Compound	Symmetry	Case	Method	Result	measured
D022 Al3Nb	-	-	LDA	density of states within about 0.4 eV of the Fermi level 0.179 states/eV per atom	-
Pt4Fe2WMo	P4/mmm	periodic 1/1 multilayer	PBEsol	computed band gap 0.00 eV	-
ScLuCs2Te4	R-3m	periodic 2/2 multilayer	r²SCAN	volume 37.3 Å³/atom	-
SrBaSe4Te2	P21	periodic 2/2 multilayer	HSE06	formation energy -1.13 eV/atom	-
GaAlIr2Fe2Ti2	P-4m2	periodic 2/2 multilayer	HSE06	density 10.89 g/cm³; mean distance to the nearest neighbour 2.569 Å; lattice constant a 4.203 Å; lattice constant c 11.89 Å; mean distance from Ga to its 8 nearest neighbours 2.580 Å; mean distance from Al to its 8 nearest neighbours 2.568 Å	-
SnCdPb2Se2S2	Pm	periodic 1/1 multilayer	PBEsol	formation energy -0.49 eV/atom	-
CrB-type YGe	Cmcm	-	HSE06	density of states within about 0.4 eV of the Fermi level 0.401 states/eV per atom	-
Cu2RbCsSSe	Amm2	periodic 1/1 multilayer	HSE06	hole mass (harmonic mean over directions) 0.686 m_e	-
Zr2Si	P4/nmm	-	PET-MAD-S 1.6 (machine-learned potential)	volume 19.8 Å³/atom	Zr2Si (I4/mcm): volume 19.39 Å³/atom (diffraction)
RuMnP4	P2/m	-	MS-PBEl	magnetic moment 0.17 μB/atom	-
InGaBiAs	P-4m2	2 + 2 superlattice	PBEsol	formation energy -0.04 eV/atom	-
VTa2	P4/mmm	-	r²SCAN	volume 16.5 Å³/atom	-